First-principles data

## Mg3BN3 [P63/mmc], compare: mixture
RPBE results
V_RPBE: 13.04 Å^3/atom
formation energy computed using the RPBE functional: -0.743 eV atom⁻¹
experiment: volume = 12.46 Å³/atom (diffraction)

## Fe2P-type GePt2, compare: structure
RPBE results
V_RPBE: 16.16 Å^3/atom
formation energy computed using the RPBE functional: -0.339 eV atom⁻¹

## L21 Au2InZr, compare: mixture
RPBE results
V_RPBE: 20.31 Å^3/atom
formation energy computed using the RPBE functional: -0.444 eV atom⁻¹
experiment: volume = 19.05 Å³/atom (diffraction)

## BiGe2In [I-42d], compare: elements
RPBE results
V_RPBE: 33.34 Å^3/atom
formation energy computed using the RPBE functional: 0.143 eV atom⁻¹

## lithium magnesium palladium antimonide LiMgPdSb [F-43m], compare: mixture
RPBE results
V_RPBE: 18.18 Å^3/atom
formation energy computed using the RPBE functional: -0.554 eV atom⁻¹

## indium tungsten oxide In6WO12 [R-3], compare: mixture
RPBE results
V_RPBE: 13.13 Å^3/atom
formation energy computed using the RPBE functional: -1.497 eV atom⁻¹
experiment: volume = 12.19 Å³/atom (diffraction)

## stannite Cu2GeHgTe4 [I-42m], compare: mixture
RPBE results
V_RPBE: 30.85 Å^3/atom
formation energy computed using the RPBE functional: -0.096 eV atom⁻¹

## Sr2Ag2Sn intermetallic [C2/c], compare: mixture
RPBE results
V_RPBE: 29.92 Å^3/atom
formation energy computed using the RPBE functional: -0.436 eV atom⁻¹

## titanium zinc nitride Ti2ZnN [Cmcm], compare: mixture
RPBE results
V_RPBE: 13.13 Å^3/atom
formation energy computed using the RPBE functional: -0.956 eV atom⁻¹

## zirconium vanadium carbide Zr2V2C3 [C2/m], compare: mixture
RPBE results
V_RPBE: 12.69 Å^3/atom
formation energy computed using the RPBE functional: -0.677 eV atom⁻¹

## Hf7TiO16 [Fm-3m], compare: mixture
RPBE results
V_RPBE: 11.08 Å^3/atom
formation energy computed using the RPBE functional: -3.072 eV atom⁻¹

## TaV2C [Cmcm], compare: mixture
RPBE results
V_RPBE: 12.14 Å^3/atom
formation energy computed using the RPBE functional: -0.337 eV atom⁻¹

## Ba3Ir4In4 intermetallic [I-43m], compare: mixture
RPBE results
V_RPBE: 27.21 Å^3/atom
formation energy computed using the RPBE functional: -0.295 eV atom⁻¹

## hcp Fe, compare: elements
RPBE results
V_RPBE: 12.45 Å^3/atom
formation energy computed using the RPBE functional: 0.173 eV atom⁻¹
largest magnetic moment on any atom in GGA-RPBE: 2.65 Bohr magnetons
experiment: Fe (Im-3m): volume = 11.73 Å³/atom (diffraction)

## O15Si2Zr6 [Cm], compare: elements
RPBE results
V_RPBE: 11.65 Å^3/atom
formation energy computed using the RPBE functional: -2.916 eV atom⁻¹

## BaAu2Zn3 intermetallic [C2/m], compare: structure
RPBE results
V_RPBE: 23.45 Å^3/atom
formation energy computed using the RPBE functional: -0.424 eV atom⁻¹

## molybdenum rhodium phosphide MoRhP [Pnma], compare: mixture
RPBE results
V_RPBE: 13.95 Å^3/atom
formation energy computed using the RPBE functional: -0.579 eV atom⁻¹

## zirconium tantalum nitride ZrTaN [P4/nmm], compare: mixture
RPBE results
V_RPBE: 14.84 Å^3/atom
formation energy computed using the RPBE functional: -1.012 eV atom⁻¹

## lithium nickel germanide Li3Ni4Ge2 [P-3m1], compare: mixture
RPBE results
V_RPBE: 12.13 Å^3/atom
formation energy computed using the RPBE functional: -0.297 eV atom⁻¹
largest magnetic moment on any atom in GGA-RPBE: 0.00 Bohr magnetons

## GeSiTi [Cmcm], compare: mixture
RPBE results
V_RPBE: 15.71 Å^3/atom
formation energy computed using the RPBE functional: -0.444 eV atom⁻¹

## lanthanum nickel silicide La3Ni4Si4 [Immm], compare: mixture
RPBE results
V_RPBE: 19.07 Å^3/atom
formation energy computed using the RPBE functional: -0.737 eV atom⁻¹

## La2Pd2Ge [C2/c], compare: mixture
RPBE results
V_RPBE: 23.64 Å^3/atom
formation energy computed using the RPBE functional: -0.843 eV atom⁻¹

## zirconium titanium gallium carbide Zr2Ti2GaC3 [P6_3/mmc], compare: mixture
RPBE results
V_RPBE: 13.91 Å^3/atom
formation energy computed using the RPBE functional: -0.759 eV atom⁻¹

## rock-salt HfN [Fm-3m], compare: structure
RPBE results
V_RPBE: 11.96 Å^3/atom
formation energy computed using the RPBE functional: -1.464 eV atom⁻¹
experiment: volume = 11.53 Å³/atom (diffraction), formation enthalpy = -1.91 eV/atom (B1, 298 K)